Computed values

With SevenNet-l3i5 (machine-learned potential), we obtain for Mg$_2$GeO$_4$ in Imma, orthorhombic a G$_{VRH}$ of 72.77 GPa, a Young's modulus (Voigt–Reuss–Hill average) of 187.6 GPa and a Poisson's ratio (Voigt–Reuss–Hill average) of 0.289. As measured, Mg2GeO4 (spinel, Fd-3m) has a shear modulus of 110 GPa (single crystal, 298 K).
Calculations on Ce$_{Lu}$ (site 2 of 2) in X1-Lu$_2$SiO$_5$ (substituted fraction x = 1/8) with HSE06 hybrid DFT (remark: doubtful) yield a theoretical largest E$_g$ near the Fermi energy of 3.572 eV. Experimentally, undoped Lu2SiO5 (C2/c) has an optical gap of 6.6 eV (8 K).
Calculations on SrSi$_2$ in P$\bar{3}$m1, trigonal with PET-MAD-S 1.6 (machine-learned potential) yield a V/N of 23.5 Å^3/atom. In the lab, SrSi2 (P4332) shows a volume of 23.04 Å³/atom (diffraction).
With DFT (PBEsol), we obtain for P substituting for Si (site 4 of 13) in Sn3Si13 in Pm (1 in 26) a theoretical ε(lowest unoccupied) − ε(highest occupied) of 0.000 eV.